crystal, space group, case, method, remark, result, experiment
ZrSiC2, "P6_3mc, no. 186", -, PET-OMat-S (machine-learned potential), -, elastic tensor component C44 36.31 GPa, -
PbCl2, "P4_2/mnm, no. 136", -, GW (G₀W₀@PBE), -, "calculated direct gap Eg,dir 4.717 eV", "PbCl2 (orthorhombic, Pnma): band gap = 4.88 eV (298 K)"
Rb4RhAuC4, "P-3m1, no. 164", -, r²SCAN, -, "calculated direct gap Eg,dir 0.686 eV", -
CsCl-type MnRh, -, biaxially strained by -1% in the (001) plane, GGA-PBEsol, -, N(E) within ~0.2 eV of EF 0.779 states/eV per atom; near-EF spin polarization 75.60 %; largest atomic spin magnetic moment 3.365 μ_B; elastic strain energy 2.255 meV/atom; half-trace of the in-plane stress tensor (compression negative) -2.594 GPa, "unstrained MnRh (tetragonal CuAu (L1_0) type, P4/mmm): ordered moment = 2.3 μB (for Mn, 77 K, neutron diffraction)"
FeTaO4, "P2/c, no. 13", -, LAK, doubtful: it includes the strain energy of another functional's geometry, total energy with respect to the P21/c structure -41.69 meV/atom, -
4H-SiC, "P6_3mc, no. 186", biaxially strained by -1% in the (10-10) plane, PET-MAD-S 1.6+D3(BJ) (machine-learned potential), -, elastic strain energy 3.460 meV/atom; half-trace of the in-plane stress tensor (compression negative) -5.394 GPa, -
KScSTe, R3m, -, GGA-PBE, -, electron band mass 0.72 m_0, -
ZrSi3O8, "C2/m, no. 12", -, GGA-PBE, without LO-TO splitting, highest-frequency Γ mode without LO–TO splitting 849 cm-1, -
Sr3SiSe, "P3m1, no. 156", at a pressure of 2 GPa, GGA-PBE, -, unit cell dimension a 4.893 Å; c 7.817 Å; calculated density 3.790 g/cm^3; mean nearest-neighbour distance 3.099 Å; distance from strontium to the closest atom in its first coordination shell 2.893 Å; longest Sr bond length in the first coordination shell 3.748 Å, -
CuCoAl2, Fm-3m, on the lattice of IrCoAl2, GGA-PBEsol, -, minimum optical phonon frequency ω_min at the Γ point (imaginary modes negative) 144.3 cm-1, -
wurtzite GaP, -, uniaxial strain ∥ [11-20]: +1.6%, GGA-PBEsol, -, unit cell dimension a 3.832 Å; c 6.301 Å; calculated density 4.130 g/cm^3; mean nearest-neighbour distance 2.352 Å; distance from phosphorus to the closest atom in its first coordination shell 2.352 Å; longest P bond length in the first coordination shell 2.364 Å, "GaP (P63mc): a = 3.839, c = 6.34 Å (nanostructure, powder X-ray diffraction); unstrained GaP (zincblende, F-43m): density = 4.14 g/cm³ (300 K)"
CuNi3, "Pm-3m, no. 221", at a pressure of 4 GPa, MACE-MPA-0 (machine-learned potential), without LO-TO splitting, highest-frequency Γ mode without LO–TO splitting 275 cm-1, -
WMoO6, "Pm, no. 6", -, HSE, -, "calculated direct gap Eg,dir 3.552 eV", -
rutile SnO2, "P4_2/mnm, no. 136", -, GGA-PBEsol, -, average volume per atom 12.2 Å^3/atom, volume = 11.91 Å³/atom (diffraction)
BaAl2SnO6, R32, at 4.5 GPa, GGA-PBE, doubtful, directionally averaged hole effective mass (harmonic mean) 1.180 m_0, -
Ge2CO6, "C2, no. 5", shear strain of +4.5% between the [010] and [100] directions, PET-MAD-S 1.6 (machine-learned potential), -, elastic strain energy 2.563 meV/atom; shearing stress 1.609 GPa, -
Na2H4NiSe2O10, "P-1, no. 2", biaxially strained by +2% in the (100) plane, MACE-MPA-0 (machine-learned potential), -, average volume per atom 11.6 Å^3/atom, -
lanarkite-type Pb2MoO5, -, uniaxial strain ∥ [100]: +3%, GGA-PBEsol, -, longest O bond length in the first coordination shell 2.304 Å; mean transverse normal strain -0.837 %, -
Sr2PtTeO6, "I4/m, no. 87", -, GGA-PBE, -, average volume per atom 13.9 Å^3/atom, -
PbAl2SnO6, "Fm-3m, no. 225", cell parameters taken from PbTi2SnO6, GGA-PBEsol, -, mean nearest-neighbour distance 2.118 Å; mean Al-site bond distance (CN = 6) 1.956 Å, -
HgZnS2, "P6_3mc, no. 186", uniaxial strain ∥ [1-100]: +0.75%, GGA-PBE, -, average volume per atom 23.5 Å^3/atom, -
HfTiW2Si4, "Pmm2, no. 25", -, r²SCAN, -, average volume per atom 15.5 Å^3/atom, -
CdZn3O4, "P3m1, no. 156", biaxially strained by -1.5% in the (0001) plane, GGA-PBEsol, doubtful: the gap is so narrow that the bands may be crossed or inverted, calculated band gap 0.08 eV, "CdZn3O4 (alloy, P63mc): band gap = 2.46 eV (film, near-band-edge luminescence)"
ScGaO3, "P6_3/mmc, no. 194", biaxially strained by +1.2% in the (11-20) plane, HSE, -, "calculated direct gap Eg,dir 4.686 eV", -
Ta5VC2N4, Cm, -, GGA-PBE, -, "calculated density 12.46 g/cm^3; mean nearest-neighbour distance 2.055 Å; unit cell dimension a 10.43 Å; lattice constant b 5.835 Å; c 5.215 Å; ∠(a, c) of the conventional cell 119.5 °", -
luzonite-type Ga3InP4, -, -, PBE0, -, "calculated direct gap Eg,dir 2.777 eV", -
Cs2InAuBr6, "Fm-3m, no. 225", -, CHGNet 0.3.0+D3(BJ) (machine-learned potential), -, average volume per atom 33.5 Å^3/atom, -
CaRu2ZrO6, R32, at 5 GPa, LDA, -, N(E) within ~0.2 eV of EF 0.729 states/eV per atom; largest atomic spin magnetic moment 0.000 μ_B, -
SnPbSe2, "R-3m, no. 166", biaxially strained by -3.6% in the (10-10) plane, GGA-PBE, -, minimum optical phonon frequency ω_min at the Γ point (imaginary modes negative) -32.44 cm-1, -
Ba2TiSnO6, "P4/mmm, no. 123", -, r²SCAN, -, ΔHf -2.98 eV atom⁻¹, -
Al4NPSb2, R3m, -, GGA-PBEsol, -, average volume per atom 21.7 Å^3/atom, -
CoPt2NiGe4, "Pm, no. 6", uniaxial strain ∥ [100]: +1.6%, r²SCAN, -, longest Pt bond length in the first coordination shell 2.990 Å; mean transverse normal strain -0.627 %, -